Computed values

Calculations on Mo2NbSb (No. 131) with PET-MAD-S 1.6 (machine-learned potential) yield a volume of 17.1 Å³ per atom.

When ScCuO2 (P63/mmc) is measured, the volume is 12.79 Å³/atom (250 K, diffraction). With r2SCAN+D3(BJ)-ATM, we obtain for 2H-ScCuO2 (P63/mmc) a volume of 12.6 Å³ per atom.

With GGA-PBEsol, we obtain for Be2SnZn2S5 (No. 44) a volume of 18.5 Å³ per atom.

With HSE06 hybrid DFT, we obtain for Co2AlGe (No. 123) a volume of 11.6 Å³ per atom.

Calculations on Re5Ga (No. 65) (+3% biaxial strain in the (100) plane) with GGA-PBEsol yield a volume of 14.9 Å³ per atom.

With GGA-PBEsol, we obtain for TiCu2Ga (No. 225) a volume of 13.1 Å³ per atom.

Calculations on HfRu2B2 (I4/mmm) with DFT-LDA yield a volume of 11.6 Å³ per atom.

With DFT-LDA, we obtain for Mo2Ru3Ni (No. 156) a volume of 13.4 Å³ per atom.

With optB88-vdW, we obtain for YOs (P63/mmc) a volume of 23.5 Å³ per atom.

With SevenNet-l3i5 (machine-learned potential), we obtain for ZrPd2O6 (No. 162) a volume of 11.9 Å³ per atom.

With PET-MAD-S 1.6+D3(BJ) (machine-learned potential), we obtain for AlTeAt (No. 2) a volume of 36.2 Å³ per atom.

Calculations on CuHg2BS4 (No. 82) (+1.5% uniaxial strain along [100]) with vdW-DF3-opt1 yield a volume of 19.1 Å³ per atom.

In experiments on AlN (P63mc), the volume is 10.43 Å³/atom (diffraction). Calculations on wurtzite AlN (P63mc) with HSE06 hybrid DFT yield a volume of 10.4 Å³ per atom.

Calculations on CaScTaCu2 (No. 119) with WC (remark: doubtful: it relaxed to a cell whose proportions differ from the given one's by over 8%) yield a volume of 19.8 Å³ per atom.

With r2SCAN meta-GGA, we obtain for MgAl2Te4 (No. 97) a volume of 30.4 Å³ per atom.

With r2SCAN+SOC, we obtain for NbZn2Al3 (No. 123) a volume of 15.8 Å³ per atom.

Measurements on HgTe (F-43m) find a volume of 34.01 Å³/atom (diffraction). Calculations on HgTe (F-43m) with SCAN yield a volume of 34.1 Å³ per atom.

As measured, unstrained BaTe (Fm-3m) has a volume of 42.62 Å³/atom (diffraction). Calculations on rock-salt BaTe (+0.75% biaxial strain in the (001) plane) with r2SCAN meta-GGA yield a volume of 44.6 Å³ per atom.

With DFT-LDA, we obtain for ordered BCl1.5I1.5 (No. 174) (remark: doubtful: it relaxed to a cell whose proportions differ from the given one's by over 8%) a volume of 30.9 Å³ per atom.

Calculations on W8Al3B (No. 89) with MS1 yield a volume of 14.4 Å³ per atom.

With PET-OMat-S (machine-learned potential), we obtain for Zr2TiCo6Ge3 (No. 71) a volume of 13.5 Å³ per atom.

Calculations on ZrSi2Ge (No. 139) with r2SCAN+rVV10 yield a volume of 16.5 Å³ per atom.

Calculations on Cu2CdGeS2Se2 (No. 42) with HISS yield a volume of 21.4 Å³ per atom.

With GFN1-xTB (tight binding), we obtain for ordered W0.5Mo0.5S2 (No. 187) (+4.5% biaxial strain in the (0001) plane) (remark: doubtful: it relaxed to a cell whose proportions differ from the given one's by over 8%) a volume of 18.6 Å³ per atom.

Calculations on Y3Ru2Ni (No. 123) (+2% biaxial strain in the (110) plane) with r2SCAN meta-GGA yield a volume of 19.8 Å³ per atom.

Calculations on TaRh2B4 (No. 71) with optB88-vdW yield a volume of 9.7 Å³ per atom.

Calculations on Ca2SiS4 (No. 40) with GGA-PBEsol yield a volume of 21.9 Å³ per atom.

In experiments on BaSn2S3 (P21/m), the volume is 26.70 Å³/atom (diffraction). Calculations on BaSn2S3 (No. 164) with PET-MAD-S 1.6 (machine-learned potential) yield a volume of 27.4 Å³ per atom.

Calculations on Zr2NbRh (No. 123) with r2SCAN-L yield a volume of 19.1 Å³ per atom.

Calculations on ordered CsBeBr2.5Cl0.5 (No. 8) with GGA-PBEsol yield a volume of 32.4 Å³ per atom.

With PET-OMat-S (machine-learned potential), we obtain for TiGaSi (No. 63) a volume of 15.2 Å³ per atom.

Calculations on ordered In0.6Ga0.4As (No. 160) with r2SCAN meta-GGA yield a volume of 26.2 Å³ per atom.